Q: What does r²SCAN give for Al5Mn2 (0001) (P63/mmc, hexagonal)?
A: The surface energy is 1.6 J/m^2.

Task: estimate the r²SCAN result for Ru2Cu3 (P-3m1).
Answer: ρ 10.41 g/cm^3, energy above the convex hull of competing phases 40 meV/atom, E_coh per atom 4.81 eV/atom and N(E_F) 0.48 per eV per atom

Q: What does r²SCAN give for Na7NbO6 (110) (P213, cubic)?
A: The ionization energy is 3.2 eV.

Q: What does r²SCAN give for Al4Fe4Ge (P4/m, tetragonal)?
A: The max. atomic moment is 2.16 μ_B, the magnetization is 0.00 T, the unsigned degree of spin polarisation at E_F is 0.00 % and the min(E_non-FM) − E_FM is -89 meV per magnetic atom.

Q: What does r2SCAN+U give for CrO6Pt2Ti (P2/m, monoclinic) (remark: the magnetic order is undecided)?
A: The max. atomic moment is 2.45 μ_B, the magnetization is 0.00 T, the unsigned degree of spin polarisation at E_F is 0.00 % and the min(E_non-FM) − E_FM is -1 meV per magnetic atom.

Task: estimate the r2SCAN+rVV10 result for P5SiTi2V (Pnma, orthorhombic).
Answer: ρ 4.44 g/cm^3, energy above the convex hull of competing phases 58 meV/atom, E_coh per atom 4.95 eV/atom and N(E_F) 0.22 per eV per atom

Task: estimate the r²SCAN result for Ca2Ni9O13 (Cm).
Answer: ρ 5.88 g/cm^3, energy above the convex hull of competing phases 46 meV/atom, E_coh per atom 4.91 eV/atom and N(E_F) 0.22 per eV per atom

Task: estimate the GGA-PBEsol result for CuNi5Pd2 (104) (P4/mmm, tetragonal).
Answer: surface energy 1.9 J/m^2

Task: estimate the r²SCAN result for Mg2O5Ta2 (R-3, rhombohedral).
Answer: average volume per atom 11 Å^3/atom

Task: estimate the r2SCAN with spin-orbit coupling in second variation result for Fe3Pd2Pt (Cmmm, orthorhombic).
Answer: r2SCAN m_orb at the site with the largest local moment 0.055 μ_B

Task: estimate the r²SCAN result for BaBiCuF7 (P21/c, monoclinic).
Answer: ρ 6.28 g/cm^3, energy above the convex hull of competing phases 11 meV/atom and E_coh per atom 4.30 eV/atom

Task: estimate the r2SCAN+DMFT at 600 K result for CaCu3O4 (Pm-3n, cubic).
Answer: DMFT magnetic-ion character of the band-edge states (lesser of the two edge values, 0 if there is no gap or a broad band defines it) 54 %

Task: estimate the r²SCAN result for N4NbSc3 (P63/mmc, hexagonal).
Answer: formation enthalpy -2.0 eV/atom

Q: What does r²SCAN give for Cu2NiZr (Cmcm, orthorhombic)?
A: The formation enthalpy is -0.2 eV/atom.

Task: estimate the r²SCAN result for TiFeAl (P-3m1).
Answer: incompressibility 127 GPa

Task: estimate the r²SCAN result for Hf3TaFe8 (P3m1).
Answer: average volume per atom 14 Å^3/atom

Task: estimate the r²SCAN result for AlLiPtTi (F-43m, cubic).
Answer: ρ 8.07 g/cm^3, energy above the convex hull of competing phases -141 meV/atom and E_coh per atom 4.80 eV/atom

Task: estimate the r²SCAN result for Al3Ge3Ni (P3m1, trigonal).
Answer: net magnetization 0.0 μB/atom

Q: What does r2SCAN+rVV10 give for GeN2Yb (I-42d, tetragonal)?
A: The incompressibility is 128 GPa.

Task: estimate the GGA-PBEsol result for MnMoTi2 (Fm-3m, cubic).
Answer: ρ 7.21 g/cm^3, energy above the convex hull of competing phases 101 meV/atom and N(E_F) 1.63 per eV per atom

Task: estimate the r2SCAN+U result for Cs4Li2Cu4CoAlF24 (P1) (remark: the magnetic order is undecided).
Answer: max. atomic moment 3.06 μ_B, magnetization 0.09 T and min(E_non-FM) − E_FM -58.1 meV per magnetic atom

Measurements on BiNbO4 (P-1) find a volume of 13.55 Å³/atom (diffraction).
Q: What does r²SCAN give for BiNbO4 (P63)?
A: The average volume per atom is 18 Å^3/atom.

Task: estimate the r²SCAN result for CuGa3O6 (Cm).
Answer: net magnetization 0.0 μB/atom

Q: What does r²SCAN give for O8Os3Ru (Immm, orthorhombic)?
A: The calculated band gap is 0.0 eV.